SCAN run on Heusler FeCo₂Ga finished: magnetic moment = 1.27 μB/atom [experiment: saturation moment per atom 1.26 μB]
vdW-DF run on Fe₂C in Pnnm finished: magnetic moment = 1.02 μB/atom [experiment: Fe2C (ε): saturation moment per atom 1.15 μB]
HISS run on Er2BiSe in R-3m finished: magnetic moment = 1.53 μB/atom
TPSS run on PtMn₂Ni₂ in P4/m, 1:1 superlattice finished: magnetic moment = 1.79 μB/atom
HSE06 run on Mn₂Rh₂Co₂AlGa in P4̄m2, 1:1 superlattice finished: magnetic moment = 1.27 μB/atom
HISS run on Mn₂Cu₅Ni₅ in Pmc2₁, 2:2 superlattice finished: magnetic moment = 1.07 μB/atom
rMS-RPBEl run on Ti₃Pb in Pm3̄n finished: magnetic moment = 0.47 μB/atom
HSE06 run on Eu₄As₂O in I4/mmm finished: magnetic moment = 4.00 μB/atom
rev-vdW-DF2 run on NbVTe₄ in P3̄m1, 2:2 superlattice finished: magnetic moment = 0.13 μB/atom
r²SCAN run on Co₈NiPd in Pmmm, 1:1 superlattice finished: magnetic moment = 1.56 μB/atom
PBEsol+SOC run on FeCoRuGe in P3m1, 3:3 superlattice finished: magnetic moment = 1.19 μB/atom [experiment: FeCoRuGe (F-43m): saturation moment per atom 1.25 μB (5 K, isothermal magnetisation)]
PBEsol run on L12 FePt₃ (remark: not the ground state) finished: magnetic moment = 1.07 μB/atom [experiment: Fe0.25Pt0.75 (alloy, Fm-3m): saturation moment per atom 0.94 μB (4.2 K, magnetization)]
MS-PBEl run on MnSnNi₆ in P4/mmm, 1:1 superlattice finished: magnetic moment = 0.78 μB/atom
PBEsol+SOC run on Cr₄AsP in P4/nmm, 2:2 superlattice (remark: not the ground state) finished: magnetic moment = 1.25 μB/atom
PBEsol+U run on Ba2FeRuO6 in Fm-3m finished: magnetic moment = 0.72 μB/atom
PBEsol run on HfFeZn₂Ag₂ in P4̄m2, 2:2 superlattice finished: magnetic moment = 0.28 μB/atom